| formula | symmetry | case | observed | method | remark | result |
|---|---|---|---|---|---|---|
| B1 CdO | - | +2% equibiaxial strain in (110) | unstrained CdO (cubic, Fm-3m): density 8150 kg/m³ (298 K) | r²SCAN | - | crystal density 8.022 g/cc; average nearest-neighbor distance 2.354 Å; shortest center-to-vertex distance in the O coordination polyhedron 2.354 Å; largest O–ligand distance in the first coordination shell 2.400 Å; out-of-plane strain normal to (110) -1.946 % |
| tetragonal Mn3Pt12Cu | P4/mmm | - | - | r²SCAN | - | cell parameter a 3.896 Å; unit cell dimension c 15.60 Å; crystal density 18.02 g/cc; average nearest-neighbor distance 2.748 Å |
| MnCoGe | I4mm | - | MnCoGe (Pnma): net moment 1.38 μB/atom | r²SCAN | doubtful: it relaxed to a cell whose proportions differ from the given one's by over 8% | total magnetic moment per atom 1.80 μ_B/atom |
| monoclinic Ni7Zn3 | C2/m | treated as non-magnetic | - | MS1 | - | near-Fermi-level density of states (DOS, window half-width ≈ 0.4 eV) 0.959 states/eV per atom |
| monoclinic Ba5MgTe5S | Cm | - | - | GGA-PBEsol | - | average volume per atom 37.9 Å^3/atom |
| Ta3Mo4 | R3m | - | - | vdW-DF3-opt1 | doubtful: it includes the strain energy of another functional's geometry | formation enthalpy -0.13 eV per atom |
| AuMnS2 | C2/c | - | - | GGA-PBEsol | - | calculated energy gap 0.00 eV |
| AlGaN2 | P3m1 | P3m1 order with 50% unlike pairs | - | WC | doubtful: it includes the strain energy of another functional's geometry | ΔE relative to the P3m1 ordered structure (25% unlike pairs) 0.135 meV per atom |
| Li3Au8 | C2/m | - | - | DFT-LDA | - | calculated energy gap 0.00 eV |
| ScTiCoIn | P4mm | - | - | PET-OMat-S (machine-learned potential) | - | formation enthalpy -0.33 eV per atom |
| monoclinic Mg2Ir2Ga3 | C2/m | - | - | r²SCAN | - | average volume per atom 16.8 Å^3/atom |
| tetragonal Pb2ZnSnTe4 | P4/mmm | pressure: 1 GPa | - | r²SCAN | - | near-Fermi-level density of states (DOS, window half-width ≈ 0.2 eV) 0.146 states/eV per atom |
| trigonal ordered Cd0.75Hg0.25Se0.625Te0.375 | P3m1 | - | - | HSE | - | calculated direct band gap 0.315 eV |
| rhombohedral PtAgF6 | R-3 | - | - | PET-MAD-S 1.6 (machine-learned potential) | without LO-TO splitting | ω_max(Γ) 578 cm-1 |
| Pd4AuCuSn4 | Pm | - | - | r²SCAN | - | formation enthalpy -0.33 eV per atom |
| orthorhombic KMg2F5 | Immm | - | - | r²SCAN | - | crystal density 3.309 g/cc; average nearest-neighbor distance 2.097 Å; cell parameter a 3.162 Å; cell length b 5.233 Å; unit cell dimension c 11.08 Å; ⟨d⟩ from the Mg site to its 7 NNs 2.079 Å |
| LiZn2ScO4 | Ama2 | - | - | HSE | - | average volume per atom 12.2 Å^3/atom |
| Co6PtGe4 | P3m1 | +3% biaxial strain in the (0001) plane, other dimensions held | - | r²SCAN | doubtful | elastic strain energy 26.24 meV per atom; mean in-plane stress (negative in compression) 9.571 GPa |
| monoclinic La2Au2CuPt3 | Cm | +2.4% equibiaxial strain in (001) | - | r²SCAN | - | cell parameter a 11.10 Å; cell length b 4.452 Å; unit cell dimension c 6.766 Å; crystal density 13.12 g/cc; average nearest-neighbor distance 2.702 Å; shortest center-to-vertex distance in the Pt coordination polyhedron 2.512 Å |
| monoclinic ordered CsRbTe0.5Se0.5 | P21/m | - | - | r2SCAN50 | - | calculated energy gap 4.76 eV |
| monoclinic In2AlTeSe2 | Cm | -3% biaxial strain parallel to (001), zero out-of-plane strain | - | DFT-LDA | doubtful | electron band mass 0.14 m_0 |
| orthorhombic ordered K0.5Na0.5TaO3 | Amm2 | +4.5% biaxial strain parallel to (001), zero out-of-plane strain | - | MACE-MPA-0 (machine-learned potential) | - | elastic strain energy 56.47 meV per atom; mean in-plane stress (negative in compression) 13.76 GPa |
| 9R-BaSiO3 | - | -1.5% equibiaxial strain in (0001) | - | r²SCAN | doubtful: two programs disagree under PBEsol | elastic strain energy 6.917 meV per atom |
| tetragonal ScPTe | P4/nmm | - | - | r²SCAN | - | near-Fermi-level density of states (DOS, window half-width ≈ 0.2 eV) 0.409 states/eV per atom |